Computed values

monoclinic La<sub>4</sub>Y<sub>2</sub>C<sub>3</sub>Se<sub>3</sub> (#12) by GGA-PBEsol → V/N 22.4 Å3/atom
Mn2SeTe (P3m1) by GGA-PBEsol (remark: not the ground state) → B<sub>0</sub> 42 GPa
orthorhombic Pb<sub>3</sub>C (#67) by r2SCAN meta-GGA → near-Fermi-level density of states (DOS, window half-width ≈ 0.2 eV) 0.400 states/eV per atom
tetragonal Sc<sub>4</sub>ZrFe<sub>5</sub> (#123), at 2 GPa by r2SCAN+rVV10 → spin polarisation near the Fermi level -57.72 %, largest atomic spin magnetic moment 2.555 μB
Hf4SnS9Se (P3m1), at 8 GPa by TASK → hole effective mass (harmonic mean over directions) 0.395 mₑ
monoclinic CoAgNi<sub>4</sub>Al<sub>8</sub> (#10) by MACE-MPA-0 (machine-learned potential) → B<sub>0</sub> 132 GPa
orthorhombic VTe (#63), +2% (001) biaxial strain, out-of-plane dimension fixed by GGA-PBEsol → mean nearest-neighbour (NN) spacing 2.776 Å, minimum first-shell distance around V 2.742 Å, d<sub>max</sub> from V to its first coordination shell 2.814 Å
monoclinic ZrNbSe<sub>4</sub> (#10), +1.5% uniaxial strain parallel to [001] by v2-sregTM → theoretical E<sub>gap</sub> 0.00 eV
tetragonal TaPt<sub>2</sub>Ni (#119) by EAM (force field) → elastic Debye temperature θ<sub>D</sub> 217.2 K
rhombohedral ordered Sn<sub>0.8</sub>Ge<sub>0.2</sub>Te (#166) by r2SCAN meta-GGA → unit-cell parameter a 4.444 Å, cell length c 54.59 Å, crystallographic density D<sub>x</sub> 6.324 g/cm^3, mean nearest-neighbour (NN) spacing 3.133 Å
tetragonal Co<sub>9</sub>B<sub>2</sub>Ge<sub>4</sub> (#121), +4.5% uniaxial strain parallel to [001] by GGA-PBEsol → V/N 10.8 Å3/atom
fcc Cu by PET-MAD-S 1.6 (machine-learned potential) → longitudinal sound velocity v<sub>l</sub> (polycrystalline) 4.555 km s⁻¹, transverse sound velocity v<sub>t</sub> of the polycrystalline aggregate 2.193 km s⁻¹, elastic Debye temperature θ<sub>D</sub> 325.5 K [observed: longitudinal speed of sound 4759 m/s, or 4.759 km/s (annealed), transverse speed of sound 2.325 km/s (polycrystal, 295 K), Debye temperature 343 K (compiled low-temperature limit)]
orthorhombic Co<sub>3</sub>Zn<sub>2</sub>B<sub>2</sub> (#65), AFM, alternating (001) planes by HISS (remark: doubtful: the cell isn't fully relaxed) → near-Fermi-level density of states (DOS, window half-width ≈ 0.4 eV) 0.185 states/eV per atom, largest atomic spin magnetic moment 1.903 μB, E − E(FM start) 94.92 meV per Co atom
monoclinic CoPt<sub>4</sub>Ni<sub>3</sub>Si<sub>4</sub> (#6), -3% biaxial strain parallel to (001) by GGA-PBEsol → V/N 12.2 Å3/atom
tetragonal MnNi<sub>2</sub>Ga<sub>3</sub> (#123) by HSE06 hybrid DFT (remark: not the ground state) → theoretical E<sub>gap</sub> 0.00 eV
monoclinic Li<sub>2</sub>CdTe<sub>2</sub> (#11), at 1 GPa by r2SCAN+rVV10 → hole effective mass (harmonic mean over directions) 0.435 mₑ